Computed values

When BiAgF4 [Cmmm] is calculated with PBEsol, the V/N is 18.0 Å³ per atom.
We ran MACE-MPA-0+D3(BJ) (machine-learned potential) on GaB5N4P2 [Amm2] (at p = 1.5 GPa) (remark: doubtful: it relaxed to a cell whose proportions differ from the given one's by over 8%) and found that its V/N is 11.3 Å³ per atom.
When W2GeSi3 [C2/m] (uniaxial strain ε = +1.5% along [100]) is calculated with PBEsol, the V/N is 13.9 Å³ per atom.
We ran rigid-ion Morse (force field) on cubic perovskite CaSnO3 [Pm-3m] and found that its V/N is 12.9 Å³ per atom. As measured, it has a volume of 12.28 Å³/atom (diffraction).